According to rev-vdW-DF2, CdZn$_4$Se$_2$Te$_3$ (R3m, #160) (remark: doubtful: it includes the strain energy of another functional's geometry) has an energy of formation of -0.5 eV per atom.
According to HSE06, Ba$_2$RuInO$_6$ (Fm$\bar{3}$m, #225) ((111) in-plane biaxial strain of +1.5%) (remark: not the ground state; without LO-TO splitting) has a top optical phonon of 762 cm⁻¹.
At the r²SCAN level, BeAg2PbTe3Se (No. 1) shows a density of states within about 0.2 eV of the Fermi level of 0.100 states/eV per atom.
At the r²SCAN level, HfSiO4 (I41/amd) shows a calculated band gap of 6.0 eV. When HfSiO4 (amorphous) is measured, the band gap is 6.0 eV.
According to rev-vdW-DF2, BaIn$_2$O$_4$ (I4$_1$/amd, #141) has a volume of 16 Å³ per atom. Experimentally, BaIn2O4 (P21/c) has a volume of 14.68 Å³/atom (diffraction).
At the HSE06 level, LaRh$_2$GaGe (I4mm, #107) (remark: without LO-TO splitting) shows a top optical phonon of 264 cm⁻¹.
At the r²SCAN level, SnGe (Imm2, #44) shows an energy of formation of 0.0 eV per atom.
According to MS0, KRbI$_2$O$_6$ (Pm, #6) has a volume of 18 Å³ per atom.
At the PBEsol level, MnFeF$_6$ (R$\bar{3}$, #148) (remark: not the ground state) shows a transverse speed of sound in a polycrystal of 2.695 km/s and an elastic Debye temperature of 361.9 K.
At the MS1 level, Ba$_2$CuAu (R3m, #160) shows a density of states within about 0.2 eV of the Fermi level of 0.691 states/eV per atom and a mean Fermi velocity of 3.627 10⁵ m/s.
At the PBEsol level, Na$_2$SrPbI$_6$ (R3, #146) shows an energy of formation of -1.4 eV per atom.
According to MS2, Ti$_2$AlCu (P4/mmm, #123) has a density of states within about 0.2 eV of the Fermi level of 1.163 states/eV per atom and a mean Fermi velocity of 2.980 10⁵ m/s.
At the HSE06 level, TaNi2Si2 (I4/mmm) (at 10 GPa) shows a lowest optical phonon at the zone centre (negative if imaginary) of 152.4 cm⁻¹.
At the N12 level, AlIn3AsBi3 (Pmm2) shows an energy of formation of 0.1 eV per atom.
At the WC level, Ti$_4$Ru$_3$Ag (Pmmm, #47) (remark: doubtful: it includes the strain energy of another functional's geometry) shows an energy of formation of -0.5 eV per atom.
At the HLE16 level, Ag$_3$AuSe$_2$ (R32, #155) shows a calculated band gap of 1.7 eV. When Ag3AuSe2 (I4132) is measured, the band gap is 0.9 eV (powder, diffuse reflectance).
At the r²SCAN level, RbCdInCl$_6$ (P312, #149) (remark: doubtful) shows a hole mass (harmonic mean over directions) of 7.532 m_e.
At the HSE06+D3(BJ) level, CaThBr$_6$ (C2/m, #12) shows a calculated band gap of 4.8 eV.
At the r2SCAN+D4 level, MgIn$_5$O$_8$ (F$\bar{4}$3m, #216) shows a volume of 13 Å³ per atom.
According to GAM, In$_4$AlAs$_5$ (I$\bar{4}$m2, #119) has a calculated band gap of 0.0 eV.
At the HISS level, LuRhPtAu (Pmmm, #47) shows a volume of 17 Å³ per atom.
According to HSE06, 3C-SiC (F$\bar{4}$3m, #216) ((111) in-plane biaxial strain of +4.5%) has a calculated band gap of 2.0 eV. Experimentally, unstrained SiC (3C, F-43m) has a band gap of 2.2 eV (bulk).
At the DD-RSH-CAM level, Si2STeSe2 (Cm, no. 8) shows a calculated smallest direct gap of 3.050 eV.
According to SevenNet-0 (machine-learned potential), TiMoGe$_4$ (C2/m, #12) has a volume of 16 Å³ per atom.
At the HSE06 level, Sn3PbTe4 (Pm-3m) shows an energy of mixing from PbTe and SnTe in the Fm-3m structure of 5.225 meV/atom.
At the PBEsol level, Sc$_2$Te$_2$S (C2/c, #15) shows a calculated band gap of 0.0 eV.
At the r²SCAN level, GaAl$_3$P$_2$As$_2$ (R3m, #160) shows an energy of formation of -0.6 eV per atom.
At the SCAN+rVV10 level, SrCa$_2$SnO (P4/mmm, #123) shows an energy of formation of -1.8 eV per atom.
According to HISS, Sr$_4$ZrPb$_3$O$_{12}$ (P$\bar{1}$, #2) ((010) in-plane biaxial strain of -1.6%) has a calculated smallest direct gap of 2.920 eV.
At the r²SCAN level, SnSi$_3$O$_8$ (C2/m, #12) shows a calculated band gap of 4.3 eV.
According to LDA, GaAlTeS (P3m1, #156) (remark: without LO-TO splitting) has a top optical phonon of 402 cm⁻¹.
At the r²SCAN level, layered hexagonal MgMoN$_2$ (-4.5% (10$\bar{1}$0) biaxial strain, out-of-plane dimension fixed) shows a mean distance to the nearest neighbour of 2.054 Å, a shortest distance from Mo to its first shell of neighbours of 2.060 Å and a longest distance from Mo to its first shell of neighbours of 2.102 Å.